Simulation summary

1. Pd₇Al intermetallic (space group #225): r²SCAN atomic volume 14.7 Å³ per atom
2. Bi(IO₃)₃ (space group #14): r²SCAN atomic volume 15.7 Å³ per atom [lab value: volume = 15.37 Å³/atom (diffraction)]
3. SrMgB₂O₅ (space group #14): r²SCAN atomic volume 10.8 Å³ per atom
4. uranium scandium carbide USc₆C₆ (space group #148): r²SCANh atomic volume 14.6 Å³ per atom
5. LiOCN (space group #160): r²SCAN atomic volume 10.8 Å³ per atom
6. RbKSn2O3 (space group R-3m): r²SCAN atomic volume 22.3 Å³ per atom
7. potassium sodium magnesium hydride KNa₃Mg₄H₁₂ (space group #204): r²SCAN atomic volume 11.4 Å³ per atom
8. yttrium iridium telluride Y₃IrTe₂ (space group #164): r²SCAN atomic volume 28.0 Å³ per atom